Calculated properties

cubic KNbO3 (potassium metaniobate) (Pm-3m)
functional: r2SCAN meta-GGA
bulk modulus: 195 GPa
measured: KNbO3 (Amm2): bulk modulus 142 GPa (high-pressure X-ray diffraction)

monoclinic Li2YBiI6 (lithium yttrium bismuth iodide) (P2_1/m)
functional: r2SCAN+D4
energy of formation: -1.23 eV per atom

orthorhombic W2MoReB4 (tungsten molybdenum rhenium boride) (Pmm2)
functional: r2SCAN meta-GGA
volume: 10.2 Å³ per atom

hexagonal MnCoP (manganese cobalt phosphide) (P-62m)
functional: r2SCAN meta-GGA
volume: 11.3 Å³ per atom
measured: MnCoP (Pnma): volume 11.68 Å³/atom (diffraction)

orthorhombic Cs3CoS3 (cesium cobalt sulfide) (Cmcm)
functional: r2SCAN meta-GGA
energy of formation: -1.04 eV per atom

orthorhombic BaPb intermetallic (Cmcm)
functional: r2SCAN meta-GGA
net moment: 0.00 μB per atom

NiHfTa2O8 (Cm)
functional: DFT (PBE)
volume: 13.8 Å³ per atom

rhombohedral LiFe2VO6 (lithium iron vanadium oxide) (R3)
functional: r2SCAN+U
energy of formation: -2.00 eV per atom

orthorhombic TaPt intermetallic (Cmcm)
functional: DFT (PBE)
net moment: 0.00 μB per atom

monoclinic Na5Sm2NbO8 (sodium samarium niobium oxide) (C2/m)
functional: HSE06 hybrid DFT
volume: 13.7 Å³ per atom

tetragonal LiLuMo2O8 (lithium lutetium molybdenum oxide) (I-4)
functional: r2SCANh
computed band gap: 4.28 eV
measured: LiLuMo2O8 (scheelite-type, I41/a): band gap 3.58 eV

La3Pb (Pm-3m)
functional: r2SCAN meta-GGA
largest atomic moment: 0.24 μB
magnetisation: 0.10 T
size of the spin polarisation at Fermi level: 15 %
lead of parallel spins over the best other order: 3 meV per magnetic atom